{"formula": "Au4MoTe4", "sg": "P1, no. 1", "xc": "r2SCAN+rVV10", "E_form [eV atom⁻¹]": -0.07}
{"formula": "RbAgFeF6", "sg": "I-4m2", "xc": "hybrid DFT (HSE06)", "theoretical energy band gap [eV]": 2.65}
{"formula": "CsRb5Te3", "sg": "Pnma, no. 62", "xc": "HSEsol", "E_form [eV atom⁻¹]": -1.09}
{"formula": "O6Sr3TiY", "sg": "R-3c, no. 167", "xc": "r2SCANh", "E_form [eV atom⁻¹]": -3.28}
{"formula": "NbNi2O5", "sg": "Pbca, no. 61", "xc": "r2SCAN+U", "total magnetic moment per atom [μB/atom]": 0.00}
{"formula": "K2Na7Sb3", "sg": "P-3m1", "xc": "HSEsol", "theoretical energy band gap [eV]": 1.30}
{"formula": "Ba3V2O7", "sg": "I4/mmm", "xc": "r2SCAN+U", "density [g/cc]": 6.17, "energy relative to competing phases [meV atom⁻¹]": 52}
{"formula": "AlOPZn", "sg": "Pca2_1, no. 29", "xc": "r2SCAN+rVV10", "density [g/cc]": 3.79, "energy relative to competing phases [meV atom⁻¹]": 199, "cohesive energy per atom [eV atom⁻¹]": 4.39}
{"formula": "ScFe4Ga8", "sg": "I4/mmm", "xc": "DFT (r2SCAN)", "energy by which the lowest altermagnetic ordering is favored over its best non-AM competitor [meV per magnetic atom]": -40.8}
{"formula": "C4MnSc3(1 1 2)", "sg": "Immm, no. 71", "xc": "DFT (r2SCAN)", "workfunction [eV]": 3.41}
{"formula": "CdCoFe2O10V2", "sg": "Pmn2_1, no. 31", "xc": "DFT (r2SCAN)", "shear modulus [GPa]": 32, "Young's modulus of elasticity [GPa]": 85}
{"formula": "Hf4Ta3", "sg": "P6/mmm, no. 191", "xc": "DFT (r2SCAN)", "density [g/cc]": 14.56, "energy relative to competing phases [meV atom⁻¹]": 138, "cohesive energy per atom [eV atom⁻¹]": 6.91, "electronic DOS g(E_F) [per eV per atom]": 1.37}
{"formula": "Y2RuO6", "sg": "P21/c", "xc": "DFT (r2SCAN)", "E_form [eV atom⁻¹]": -2.60}
{"formula": "N3Nd2Zr3", "sg": "P3m1, no. 156", "xc": "DFT (r2SCAN)", "remark": "4f levels left out", "theoretical energy band gap [eV]": 0.00}
{"formula": "Cu6SnZn", "sg": "Cmcm, no. 63", "xc": "DFT (r2SCAN)", "theoretical energy band gap [eV]": 0.00}
{"formula": "AlLiO8Se2(1 1 2)", "sg": "P-4, no. 81", "xc": "DFT (r2SCAN)", "surface energy σ [J/m²]": 0.57}
{"formula": "Ti24W32C39", "sg": "R-3m", "xc": "DFT (r2SCAN)", "density [g/cc]": 11.59, "energy relative to competing phases [meV atom⁻¹]": 12, "cohesive energy per atom [eV atom⁻¹]": 7.56, "electronic DOS g(E_F) [per eV per atom]": 0.28}
{"formula": "MgNPS2", "sg": "P4_2/mcm, no. 132", "xc": "r2SCAN+rVV10", "V/N [Å³ per atom]": 20.0}
{"formula": "FeNaO3", "sg": "R-3, no. 148", "xc": "DFT (r2SCAN)", "V/N [Å³ per atom]": 10.9}
{"formula": "S5Se5W3", "sg": "P1, no. 1", "xc": "r2SCAN+rVV10", "V/N [Å³ per atom]": 21.9}
{"formula": "rocksalt CrSe", "xc": "DFT (r2SCAN)", "V/N [Å³ per atom]": 18.8, "experiment": "CrSe (P63/mmc): volume = 17.97 Å³/atom (diffraction)"}
{"formula": "CrTe(1 0 2)", "sg": "P4_2/mmc, no. 131", "xc": "DFT (r2SCAN)", "remark": "may be polar", "surface energy σ [J/m²]": 0.42}
{"formula": "Mn2SiO4", "sg": "I-42d", "xc": "r2SCAN+U", "largest altermagnetic band splitting [eV]": 0.29, "mean altermagnetic spin-splitting energy ⟨ΔE⟩ [eV]": 0.028, "energy by which the lowest altermagnetic ordering is favored over its best non-AM competitor [meV per magnetic atom]": 10.0}
{"formula": "GaGe2Te", "sg": "P-3m1, no. 164", "xc": "DFT (r2SCAN)", "total magnetic moment per atom [μB/atom]": 0.00}